[r2SCAN+D3(BJ)] NbPtS2Te2 (No. 1): mean atomic volume = 23 A^3/atom
[DFT-PBEsol] Be3CdS4 (No. 215): mean atomic volume = 17 A^3/atom
[DFT (r2SCAN)] Y2HfN3 (No. 139): mean atomic volume = 13 A^3/atom
[DFT (r2SCAN)] LaYBi (No. 139): mean atomic volume = 31 A^3/atom
[hybrid DFT (HSE06)] Ba2Zn2Se3S (No. 6): mean atomic volume = 35 A^3/atom
[hybrid DFT (HSE06)] CaZnSi2N4 (No. 82): mean atomic volume = 11 A^3/atom
[hybrid DFT (HSE06)] Cs2ZnSnTe3Se (No. 8): mean atomic volume = 38 A^3/atom
[DFT (r2SCAN)] HfAuCuIn (No. 216): mean atomic volume = 18 A^3/atom
[DFT-PBEsol] TiAg2 (P4/nmm): mean atomic volume = 17 A^3/atom
[DFT-PBEsol] wolframite-type MgMoO4 (No. 13): mean atomic volume = 11 A^3/atom [experimental value: MgMoO4 (C2/m): volume = 13.23 Å³/atom (293 K, diffraction)]
[DFT (r2SCAN)] Ag5F3Br2 (C2/m): mean atomic volume = 18 A^3/atom
[rMS-RPBEl] SrAgAl3Ga3 (P4mm): mean atomic volume = 21 A^3/atom
[SevenNet-0+D3(BJ) (machine-learned potential)] Ba4Zn3F14 (No. 189): mean atomic volume = 16 A^3/atom
[PET-OMat-S (machine-learned potential)] Ca2VO4 (No. 55): mean atomic volume = 12 A^3/atom
[DFT (r2SCAN)] MgBeSi2As3P (No. 1): mean atomic volume = 21 A^3/atom
[DFT (r2SCAN)] V5Pd7 (No. 12): mean atomic volume = 14 A^3/atom
[DFT (r2SCAN)] La4Y4Sc (No. 139): mean atomic volume = 34 A^3/atom
[MACE-MPA-0 (machine-learned potential)] Cu4Hg2Sn2SeSTe6 (No. 8): mean atomic volume = 29 A^3/atom
[hybrid DFT (HSE06)] AlGeO3 (No. 162): mean atomic volume = 12 A^3/atom
[PET-MAD-S 1.6 (machine-learned potential)] MgHgS2 (No. 8): mean atomic volume = 24 A^3/atom
[MACE-MPA-0 (machine-learned potential)] ScURe4 (No. 186): mean atomic volume = 18 A^3/atom
[DFT-PBEsol] Ba2Ir2BGe2 (No. 12): mean atomic volume = 23 A^3/atom
[hybrid DFT (HSE06)] Sn2Ge3Se4Te (No. 8): mean atomic volume = 26 A^3/atom
[MACE-MPA-0 (machine-learned potential)] BiSb3 (No. 166): mean atomic volume = 34 A^3/atom